formula	space group	measured	functional	E$_{form}$ [eV per atom]
Cu$_{2}$ZnSnS$_{4}$	I$\bar{4}$2m, tetragonal	Cu2ZnSnS4 (I-4): formation enthalpy -468 kJ/mol (at 298 K, by reaction calorimetry from simple sulphides)	PET-OMat-S+D3(BJ) (machine-learned potential)	-0.53